Calculated properties

[PW91] ZrGeSi2O8 in No. 5: volume per atom = 16 Å^3/atom
[PBE+D3(BJ)] zinc sulfide (ZnS) in No. 181: volume per atom = 18 Å^3/atom; vs expt.: ZnS (16-layer polytype, P63mc): volume 19.78 Å³/atom (diffraction)